Computed values

## Lu2S2Te [Immm]
LC-ωPBE results
calculated E_gap: 6.91 eV

## C3Ge2Si [P3m1]
PET-OMat-S (machine-learned potential) results
E_f: 0.17 eV/atom

## Hf2SnGeO8 [Cmmm]
evGW0@r2SCAN results
calculated E_gap: 4.11 eV

## In4AlP2As3 [R3m]
DFT-HSE06 results
average electron effective mass: 0.07 m_e

## AlInSi2S6 [Cm]
HISS results
calculated E_g (direct): 2.868 eV

## SrGeF [R-3m]
SOGGA11 results
remark: doubtful: it relaxed to a cell whose proportions differ from the given one's by over 8%; without LO-TO splitting
ω_max(Γ): 256 cm^-1

## B3 beryllium selenide, under biaxial strain of -1.2% in the (111) plane
DFT-PBEsol results
remark: without LO-TO splitting
ω_max(Γ): 530 cm^-1
experiment: BeSe (F-43m): highest zone-centre phonon = 501 cm⁻¹ (film, Raman scattering)

## TaCu3 [Pm-3m], keeping the VCu3 lattice
DFT-HSE06 results
calculated E_gap: 0.00 eV

## InAl2N3 [P-3m1], at 3 GPa
DFT-PBEsol results
remark: without LO-TO splitting
ω_max(Γ): 712 cm^-1

## Ta5Zr [Cmmm]
PET-OMat-S (machine-learned potential) results
E_f: 0.08 eV/atom

## K3InCl6 [R-3]
DFT-HSE06 results
E_f: -1.79 eV/atom

## ZnYSn2 [P4/mmm]
MACE-MPA-0 (machine-learned potential) results
K_0: 60 GPa

## ScPd2Mg2 [P-3m1]
DFT-HSE06 results
electronic DOS in a window of about ±0.2 eV centered on the Fermi energy: 0.459 states/eV per atom
Hill shear modulus: 24.34 GPa
Young's modulus (Voigt–Reuss–Hill average): 66.21 GPa
C11: 113.7 GPa
C12: 68.89 GPa
C13: 58.22 GPa

## Ag2ZnSiS2Se2 [C2]
DFT-HSE06 results
highest phonon frequency at q = 0 for the cell used in the calculation: 499.9 cm^-1

## Ca2SnTe3 [P-3m1]
MS2 results
calculated E_g (direct): 1.405 eV

## MgHg4STe4 [I-4m2], (001) plane strained biaxially by +1.5%, remaining dimensions unchanged
DFT-HSE06 results
calculated E_gap: 0.45 eV